Computed values

r2SCAN+D3(BJ) predicts that Hf4ZrS8Te2 (C2/m) (remark: doubtful: the gap is so narrow that the bands may be crossed or inverted) has a calculated E_g^dir of 0.244 eV.

r2SCAN+D3(BJ) gives the (010) facet of MgS₂Zn (Pmc2₁, orthorhombic) (t_film = 20.3 Å) a calculated E_g^dir of 3.190 eV.

When Bi2S3 (Pnma) is measured, the smallest direct gap is 1.7 eV (electrodeposited film). vdW-DF3-opt2 predicts that the (0001) surface of Bi2S3 (R-3c) (12.4 Å film) has a calculated E_g^dir of 1.336 eV.

DFT-HSE06 gives the (100) facet of As₄La₅P (Immm, orthorhombic) (t_film = 4.3 Å) a calculated E_g^dir of 1.464 eV.

Experimentally, Cd0.5Zn0.5S0.5Se0.5 (wurtzite, P63mc) has a band gap of 2.45 eV (film, 300 K, optical transmission). r2SCAN+D4 gives the (100) facet of CdSSeZn (Pmn2₁, orthorhombic) (t_film = 8.1 Å) a calculated E_g^dir of 2.418 eV.

DFT-HSE06 predicts that the (100) surface of Pb2CdSeTe2 (C2/m) (13.0 Å film) has a calculated E_g^dir of 1.569 eV.

rVV10 predicts that Pt₃S₅Se (Cm, monoclinic) has a calculated E_g^dir of 0.604 eV.

DFT-PBEsol predicts that the (112̄0) facet of F₃HgNa (R3c, rhombohedral) (t_film = 11.7 Å) has a calculated E_g^dir of 1.972 eV.